First-principles data

zinc-blende iron mononitride
functional: vdW-DF3-opt2
volume: 9.3 Å³ per atom
measured: volume 9.99 Å³/atom (diffraction)

VAgAl2 (P4/mmm)
functional: vdW-DF-C09
remark: doubtful: it includes the strain energy of another functional's geometry
formation energy: -0.13 eV per atom